First-principles data

MgIn2S4 (space group #91) | DFT-HSE06 | calculated band gap: 2.1 eV
barite (BaSO4) | DFT-HSE06 | calculated band gap: 8.1 eV
Cu5FeO8 (space group #216) | r²SCAN+U | calculated band gap: 0.1 eV
Sr2SnO4 (space group #138) | DD-r²SCANH with spin-orbit coupling | calculated band gap: 6.0 eV [measured: Sr2SnO4 (Cmce): optical gap = 4.6 eV (roughly, at an unstated temperature, by optical absorption)]
Sr3HfO5 (space group I4/mcm) | r²SCANh | calculated band gap: 3.9 eV
tetragonal PbO | DFT-HSE06 | calculated band gap: 1.9 eV [measured: band gap = 1.9 eV (litharge (α, tetragonal))]
In2Ti2O7 (space group Fd-3m) | DFT-HSE06 | calculated band gap: 2.0 eV
KNF5 (space group #2) | DFT-r2SCAN | calculated band gap: 2.6 eV
Nd3FeO6 (space group #36) | DFT-HSE06 (remark: 4f levels left out) | calculated band gap: 4.3 eV
BaGa2GeS6 (space group #1) | HSE06+D3 | calculated band gap: 3.7 eV [measured: BaGa2GeS6 (alloy, R3): band gap = 3.23 eV]
BaAg2GeS4 (space group #121) | an optimally tuned hybrid with spin-orbit coupling | calculated band gap: 2.0 eV [measured: band gap = 2.12 eV (tetragonal)]
Na6Ge2Se7 (space group #15) | DFT-HSE06 | calculated band gap: 2.7 eV
β-Ge3N4 (space group P63/m) | DFT-HSE06 | calculated band gap: 3.7 eV
orthorhombic Ca3AsN | r²SCAN+rVV10 | calculated band gap: 1.2 eV
BaSe3 (space group P-421m) | DFT-HSE06 | calculated band gap: 1.9 eV [measured: band gap = 1.6 eV (powder, optical absorption edge)]
cubic PbTiO3 (space group Pm-3m) | DFT-HSE06 | calculated band gap: 2.7 eV
TlPrTe4 (space group #125) | DFT-HSE06 (remark: 4f levels left out) | calculated band gap: 0.6 eV
Zn5TeSe4 (space group #160) | G0W0 with spin-orbit coupling | calculated band gap: 1.5 eV
wolframite-type ScNbO4 | G0W0 with spin-orbit coupling | calculated band gap: 5.5 eV [measured: band gap = 4.8 eV (monoclinic wolframite-type, powder, UV-vis diffuse reflectance)]
trirutile LiTaWO6 | DFT-HSE06 | calculated band gap: 4.4 eV
Ta16C8SbAs7 (space group P-6m2) | DFT-r2SCAN | calculated band gap: 0.0 eV
La3Cu3Bi4 (space group #220) | DFT-r2SCAN | calculated band gap: 0.5 eV
Sc7In24SbS48 (space group #146) | r²SCANh | calculated band gap: 1.6 eV
Mg7TcBe8Si16P32 (space group #1) | DFT-HSE06 | calculated band gap: 0.7 eV